DFT results

[r2SCAN+rVV10] NaP2Pd4 [P42/mnm]: volume = 16 Å³ per atom
[r2SCAN+rVV10] Fe3Rb2Te4 [Ibam]: volume = 30 Å³ per atom
[r²SCAN] half-Heusler IrSnTa: volume = 20 Å³ per atom
[r²SCAN] AsCuFeO5 [Pnnm]: volume = 13 Å³ per atom
[HSE] Cr3F8 [P-1]: volume = 15 Å³ per atom
[r2SCAN+D3] Sb6O13 [C2]: volume = 15 Å³ per atom
[r2SCAN0] Cl4CsLa [Cmc21]: volume = 38 Å³ per atom
[r2SCAN+rVV10] CrMoO3 [R-3]: volume = 10 Å³ per atom
[r2SCAN+rVV10] Zn3Al2Sb2Te3 [C2]: volume = 29 Å³ per atom
[r2SCAN+U] Fe2Mo3O12 [Imm2]: volume = 25 Å³ per atom
[GGA-PBE] CdGeO3 [C2/c]: volume = 14 Å³ per atom; vs measured: volume 12.98 Å³/atom (diffraction)
[GGA-PBEsol] antiperovskite Sc3InC [Pm-3m]: volume = 18 Å³ per atom
[GGA-PBE] Os3Si3Ta2W [Ima2]: volume = 15 Å³ per atom
[r²SCAN] Cu4KNaTe4 [P63/mmc]: volume = 25 Å³ per atom
[r²SCAN] Ba2Ca3Cu4HgO10 [P4/mmm]: volume = 14 Å³ per atom
[r2SCAN+D4] Br3ClNb [Cc], NM calculation: volume = 28 Å³ per atom